Calculated properties

Crystal & Space group & System & Method & Remark & Result & measured \\
\hline
CuCrSnS$_4$ & Imma & - & DFT (PBEsol) & - & largest atomic spin magnetic moment 2.510 μ_B & - \\
CaFeBO$_4$ & Ccc2 & - & DFT (r2SCAN) & - & largest atomic spin magnetic moment 3.940 μ_B & - \\
Na$_5$VF$_9$ & Pmc2$_1$ & - & DFT (r2SCAN) & - & largest atomic spin magnetic moment 0.970 μ_B & - \\
Ti$_3$VO$_8$ & C2/m & - & SCAN & - & largest atomic spin magnetic moment 0.934 μ_B & - \\
Mo4GaSe4S4 & Cm & -2.25% uniaxial strain along [001] & DFT (PBE) & - & largest atomic spin magnetic moment 0.237 μ_B & - \\
LiNbO3-type nickel titanium trioxide & - & - & PBE+U & - & largest atomic spin magnetic moment 1.699 μ_B & NiTiO3 (R-3): ordered moment 2.25 μB (for Ni) \\
La$_2$FeAlO$_6$ & P4/mmm & - & HSEsol & doubtful & largest atomic spin magnetic moment 1.740 μ_B & - \\
nickel tungsten oxide & P2/c & -1.5% biaxial strain in the (001) plane & mBJ & - & largest atomic spin magnetic moment 1.785 μ_B & unstrained NiWO4 (P2/c): ordered moment 2.25 μB (single crystal, for Ni, single-crystal neutron diffraction) \\
CrSBr & Pmmn & - & LDA (VWN) & - & largest atomic spin magnetic moment 2.777 μ_B & ordered moment 3.09 μB (for Cr, at 1.8 K, by neutron diffraction, on a powder) \\
Sr$_2$HfMnO$_6$ & P4/mmm & started as P4/mmm & AM05 & not the ground state & largest atomic spin magnetic moment 2.624 μ_B & - \\
ordered CoW$_{0.5}$Mo$_{0.5}$O$_4$ & P2 & -3.6% uniaxial strain along [100] & HSE03 & - & largest atomic spin magnetic moment 2.700 μ_B & - \\
EuFe$_6$Al$_6$ & Immm & - & PBE+U & - & largest atomic spin magnetic moment 6.720 μ_B & - \\
LiBi$_5$V$_4$O$_{18}$ & Cm & - & DFT (r2SCAN) & - & largest atomic spin magnetic moment 0.000 μ_B & - \\
Hf$_6$V$_3$W$_4$P & P6$_3$/mmc & - & DFT (PBE) & - & largest atomic spin magnetic moment 1.120 μ_B & - \\
NaLaFeTaO$_6$ & F$\bar{4}$3m & - & DFT (r2SCAN) & - & largest atomic spin magnetic moment 4.141 μ_B & - \\
RuLaBa$_2$O$_6$ & R-3 & - & DFT (PBEsol) & - & largest atomic spin magnetic moment 1.498 μ_B; energy relative to the P$\bar{1}$ phase 0.08 meV per atom & RuLaBa2O6 (P-1): ordered moment 1.96 μB (powder, for Ru, neutron diffraction) \\
EuAlF4Cl & Pmmn & - & PBE+U & - & largest atomic spin magnetic moment 6.740 μ_B & - \\
Li$_3$Mn$_2$NiO$_6$ & C2/m & - & DFT (r2SCAN) & - & largest atomic spin magnetic moment 3.360 μ_B & - \\
Ca4Cr2O7 & Cmce & - & DFT (r2SCAN) & - & largest atomic spin magnetic moment 2.810 μ_B & - \\
CsScMnF$_6$ & Imma & - & DFT (r2SCAN) & - & largest atomic spin magnetic moment 4.620 μ_B & - \\
SrCa$_2$Fe$_6$O$_{12}$ & P$\bar{6}$ & - & PBE+U & - & largest atomic spin magnetic moment 4.260 μ_B & - \\
nickelous carbonate & R$\bar{3}$c & - & PBE+U & - & largest atomic spin magnetic moment 1.822 μ_B & ordered moment 1.9 μB (for Ni, at 4.5 K, by neutron diffraction, on a powder) \\
Mn$_3$Co$_3$B$_4$O$_{12}$ & R3 & - & PBE+U & - & largest atomic spin magnetic moment 4.610 μ_B & - \\
RbKVF$_5$ & C2/m & - & PBE+U & - & largest atomic spin magnetic moment 1.890 μ_B & - \\
Ta4CoP & P4/mcc & - & DFT (PBE) & - & largest atomic spin magnetic moment 0.000 μ_B & - \\
VSSe & - & sheet, +0.5% biaxial strain in its plane & DFT (PBE) & - & largest atomic spin magnetic moment 0.922 μ_B; E$_{strain}$ 0.440 meV per atom; mean in-plane 2D stress (positive = tensile) 0.594 N/m & - \\
TiVO$_4$ & Pmn2$_1$ & - & DFT (PBEsol) & - & largest atomic spin magnetic moment 0.627 μ_B & - \\
Ge2VBiS5 & P3m1 & at 3 GPa & HSEsol & - & largest atomic spin magnetic moment 1.824 μ_B & - \\
MnCo$_3$PbGa$_3$ & R3 & +1% biaxial strain in the (0001) plane & DFT (PBEsol) & - & largest atomic spin magnetic moment 3.032 μ_B; E$_{strain}$ 1.143 meV per atom; ⟨σ$_∥$⟩ (tension positive) 1.150 GPa & - \\
V$_3$CrO$_8$ & Cmmm & +1% biaxial strain in the (001) plane & hybrid DFT (HSE06) & - & largest atomic spin magnetic moment 2.314 μ_B & - \\
Th$_2$MnN$_3$ & C2/m & - & DFT (LDA) & doubtful: differences from other cells or methods may come from unequal k-meshes, smearings or other settings & largest atomic spin magnetic moment 1.044 μ_B & - \\
NdBO3 & Pnma & at 3 GPa & DFT (PBEsol) & - & largest atomic spin magnetic moment 2.828 μ_B & - \\